Simulation summary

Rh2Ir2Cu in P-3m1
functional: r²SCAN
crystal density: 15.96 g/cm³
E_hull (compound itself excluded from the hull): 80 meV atom⁻¹
cohesive energy of the solid: 5.75 eV atom⁻¹
DOS at the Fermi level: 1.19 per eV per atom

La₃WO₆(BO₃) in P6₃, #173, (213̄0)-oriented surface
functional: HSE06, with the vacuum from r2SCAN
ionization energy of the lowest-energy surface (HSE06): 7.33 eV
EA (HSE06): 2.47 eV

La₃Mg₃Ni₂Rh in P6̄2m, #189, (112̄1)-oriented surface, no spin
functional: r²SCAN
specific surface energy: 0.9 J/m2

CdSiP₂ in I4̄2d, #122
functional: an optimally tuned hybrid (PBE-based, with a spin-orbit correction)
calculated band gap indirectness (E_dir − E_g) from the optimally tuned hybrid: 0.00 eV

B2 ScPt in Pm3̄m, #221
functional: revTPSS
net magnetic moment μ: 0.0 μ_B/atom

Pd₁₅B₂ in P3, #143
functional: r²SCAN
bulk modulus B: 178 GPa

TiAl₂Si in I4/mmm, #139
functional: r²SCAN
atomic volume: 15 Å³ per atom

LaCeO₂ in R3̄m, #166
functional: r²SCAN
shear modulus of elasticity: 71 GPa
Young modulus: 181 GPa

ordered W₀.₅Mo₀.₅O₃ in Pmn2₁, #31
functional: DD-RSH-CAM with spin-orbit coupling
calculated DD-RSH-CAM direct–fundamental gap difference E_g,dir − E_g: 0.92 eV

La₃CS₂ in I4/mmm, #139
functional: r2SCAN+rVV10
atomic volume: 24 Å³ per atom

Nb₉Sn₄C₆ in R3̄m, #166
functional: GGA-PBEsol
crystal density: 8.37 g/cm³
E_hull (compound itself excluded from the hull): 37 meV atom⁻¹
DOS at the Fermi level: 0.51 per eV per atom

BiNbO4 in Pnna
functional: r²SCAN
atomic volume: 14 Å³ per atom
expt.: volume = 13.83 Å³/atom (diffraction)

Ta₄ReN₃ in P6̄m2, #187, (101̄1)-oriented surface
functional: r²SCAN
specific surface energy: 2.6 J/m2

Ag4TiSn3Te8 in R-3m
functional: r²SCAN
shear modulus of elasticity: 23 GPa
Young modulus: 61 GPa

Mg3Zn16AlO(OH)20F19 in P1, (10-1) surface
functional: r²SCAN
specific surface energy: 0.7 J/m2

Rb4Mg2S5 in P1
functional: r2SCAN+rVV10
formation energy per atom: -1.4 eV atom⁻¹

MgFe₂Rh₄Hg₂H in I4/mmm, #139
functional: r²SCAN
formation energy per atom: -0.2 eV atom⁻¹

Zn3Si5C2N6 in I-43m, (110) surface
functional: r²SCAN
specific surface energy: 2.3 J/m2

La₂Si₂O₇ in P2₁/c, #14
functional: r²SCAN
formation energy per atom: -3.4 eV atom⁻¹

GaVF₅ in C2/c, #15
functional: r2SCAN+U
formation energy per atom: -2.9 eV atom⁻¹

Bi₃SbO₈ in P1̄, #2
functional: the study of doping limits (r2SCAN, against HSE06's band edges)
p-type pinning energy relative to the VBM: 0.74 eV
depth of the n-type pinning level below the bottom of the conduction band: 0.20 eV

WRe₂N in P6̄m2, #187
functional: r²SCAN
bulk modulus B: 387 GPa

IrSiSe in P2₁/c, #14
functional: r²SCAN
atomic volume: 17 Å³ per atom

ordered Hf₀.₂Ti₀.₈N in I4/m, #87, (0 0 1)-oriented surface
functional: r²SCAN
vacuum work function: 2.6 eV

Cu₃TiNb₃O₁₁ in R3̄c, #167
functional: r²SCAN
formation energy per atom: -2.3 eV atom⁻¹

Ag2GaBO4 in Pc
functional: r²SCAN
crystal density: 6.60 g/cm³
E_hull (compound itself excluded from the hull): 89 meV atom⁻¹
cohesive energy of the solid: 4.70 eV atom⁻¹

Bi₂O₂Se in I4/mmm, #139
functional: r²SCAN
crystal density: 9.43 g/cm³
E_hull (compound itself excluded from the hull): -49 meV atom⁻¹
cohesive energy of the solid: 3.60 eV atom⁻¹

Ti₃Ir₂O₁₀ in Pmma, #51
functional: r²SCAN
atomic volume: 11 Å³ per atom

low-temperature phase MnBi in P63/mmc
functional: r2SCAN+rVV10
crystal density: 9.22 g/cm³
E_hull (compound itself excluded from the hull): -51 meV atom⁻¹
cohesive energy of the solid: 3.05 eV atom⁻¹
DOS at the Fermi level: 0.39 per eV per atom
expt.: density = 9040 kg/m³, or 9.04 g/cm³ (NiAs type)

Ta₆B₄C₅ in P3̄m1, #164
functional: r²SCAN
atomic volume: 10 Å³ per atom

NaNbN₂ in R3̄m, #166, (101̄7)-oriented surface
functional: r²SCAN
specific surface energy: 0.9 J/m2

LuYO2(O2) in Cm
functional: r²SCAN
calculated band gap: 4.4 eV